Calculated properties

Sm8Si4O14Te5Se (I41/amd, No. 141)
functional: r2SCANh
static permittivity: 17.1

BiSnSe3 (P21/m)
functional: isotropic Eliashberg theory in PBEsol
superconducting temperature by isotropic Eliashberg theory: 2.6 K

Ni4BeSi (C2/m, No. 12)
functional: r²SCAN
volume: 9.9 Å³ per atom

chalcopyrite lithium gallium telluride (I-42d, No. 122)
functional: HSE06
calculated least direct gap: 2.64 eV
expt.: band gap = 2.41 eV (chalcopyrite, single crystal, 298 K)

AgPN2 (I-42d)
functional: HSE06, of the electrons alone, at long wavelengths
birefringence: 0.047
refractive index: 2.282

tungsten dioxide (WO2) (P21/m, No. 11)
functional: r²SCAN
energy of formation: -1.86 eV per atom
expt.: WO2 (P21/c): formation enthalpy = -570 kJ/mol (298 K)

Cu13Al2SnS16 (I-42m, No. 121)
functional: r²SCAN
contrast of the reflectance between polarisations at 555 nm: 0 points

barium tritelluride (BaTe3) (P-421m, No. 113), temperature: 600, bands: hse06, carriers: holes, doping: 19
functional: phonons at Γ and the response to a field (r2SCAN+rVV10)
static permittivity, as AMSET was given it: 21.7
polar phonon's effective energy: 13 meV

ZnGa2SnN4 (I-4, No. 82)
functional: HSE06
calculated least direct gap: 1.98 eV
calculated band gap with spin-orbit coupling: 1.98 eV
density: 6.38 g/cm³
energy above competing phases: 30 meV/atom

CaMg (Pm-3m, No. 221)
functional: r²SCAN
resistivity at 300 K: 8.2 μΩ cm

AlBN2 (I-42d), temperature: 300, grain: 20, mass of: B, mass: 27.0
functional: Boltzmann equation in r2SCAN, with B's mass set to 27
share of the lattice thermal conductivity that is tunnelling between modes at 300 K by the Boltzmann equation in r2SCAN, with one element's mass changed: 1.00 %
share of the heat-carrying phonons' scattering that is by four-phonon collisions at 300 K by the Boltzmann equation in r2SCAN, with one element's mass changed: 1.0 %
free path beyond which half of the heat is carried at 300 K by the Boltzmann equation in r2SCAN, with one element's mass changed: 107.0 nm
lattice thermal conductivity along a at 300 K by the Boltzmann equation in r2SCAN, with one element's mass changed: 90.97 W/(m K)
lattice thermal conductivity along b at 300 K by the Boltzmann equation in r2SCAN, with one element's mass changed: 90.97 W/(m K)
lattice thermal conductivity along c at 300 K by the Boltzmann equation in r2SCAN, with one element's mass changed: 73.70 W/(m K)

ordered BeSe0.2S0.8 (I-4m2, No. 119), temperature: 300
functional: HSE06
lattice thermal conductivity along c at 300 K by the Boltzmann equation in HSE06: 42.77 W/(m K)

WMn3B4 (P21/m)
functional: r²SCAN
largest atomic moment: 2.56 μB
magnetisation: 1.19 T
size of the spin polarisation at Fermi level: 8 %
lead of parallel spins over the best other order: 23 meV per magnetic atom

indium arsenide (InAs) (Pbam, No. 55)
functional: r2SCAN+rVV10
volume: 28.8 Å³ per atom
expt.: InAs (F-43m): volume = 27.79 Å³/atom (diffraction)

SrHg3Ti4O12 (R3)
functional: r2SCANh
calculated band gap: 3.21 eV

BaBi3O4SeI (Pmn21)
functional: r²SCAN
density: 7.51 g/cm³
energy above competing phases: 23 meV/atom
cohesive energy: 3.90 eV/atom

YBiGaSbO7 (Ima2), wavelength: 248, thickness: 2000, diameter: 50, bias: 3, gap: HSE06, bands: semilocal
functional: AMSET (on r2SCAN's bands)
mobility of electrons in the photodiode: 23.0 cm²/(V s)
mobility of holes in the photodiode: 4.5 cm²/(V s)

Nb6V4O11 (P-3m1, No. 164)
functional: r2SCAN+U
net moment: 0.00 μB per atom

Cs2PbMgTe4 (I-42m, No. 121)
functional: r2SCAN+rVV10
volume: 39.1 Å³ per atom

Ag2MgGeTe4 (I-42m, No. 121)
functional: HSE06
calculated band gap: 0.78 eV

Y4Sn2Se5 (Immm)
functional: r²SCAN
net moment: 0.00 μB per atom

Os3IrB4 (P-6m2)
functional: r²SCAN
bulk modulus: 361 GPa

tungsten disulfide (WS2) (R3m, No. 160)
functional: MPB, on r2SCAN with the gap of HSE06
remark: the shortest wavelength that was tried
shortest wavelength at which a waveguide's dispersion is anomalous: 1041 nm

(100)-oriented V2W surface (Fd-3m, No. 227)
functional: r²SCAN
work function: 3.94 eV

Cu2MgGeO4 (P2/m)
functional: GGA-PBEsol
volume: 10.9 Å³ per atom

IrBO3 (R-3c), temperature: 300
functional: Boltzmann equation in the hybrid HSE06
mean lattice thermal conductivity at 300 K by the Boltzmann equation in HSE06: 84.42 W/(m K)
lattice thermal conductivity in its worst direction at 300 K by the Boltzmann equation in HSE06: 77.65 W/(m K)
ratio of the best direction's lattice thermal conductivity to the worst's at 300 K by the Boltzmann equation in HSE06: 1.13
mean width of the phonons, as a share of their frequency, at 300 K by the Boltzmann equation in HSE06: 0.48 %
share of the lattice thermal conductivity that is tunnelling between modes at 300 K by the Boltzmann equation in HSE06: 0.35 %

HfTiCuGa2Al3 (Pmm2, No. 25)
functional: GGA-PBEsol
bulk modulus: 120 GPa

In7SnO12 (R-3)
functional: r²SCAN
bulk modulus: 162 GPa

KInSe2 (Pbca, No. 61)
functional: r²SCAN
calculated band gap: 2.04 eV
expt.: KInSe2 (C2/c): band gap = 2.71 eV (film, UV/visible spectroscopy)

Pt7I8Br6 (Cmce, No. 64), temperature: 300
functional: r2SCAN+rVV10
share of the heat-carrying phonons' scattering that is by four-phonon collisions at 300 K by the Boltzmann equation in r2SCAN: 9.2 %
free path beyond which half of the heat is carried at 300 K by the Boltzmann equation in r2SCAN: 34.2 nm

GePS (Pnma)
functional: r²SCAN
shear modulus: 19 GPa
Young's modulus: 47 GPa

AgGaGeSiP4 (I-4)
functional: r2SCAN+rVV10
net moment: 0.00 μB per atom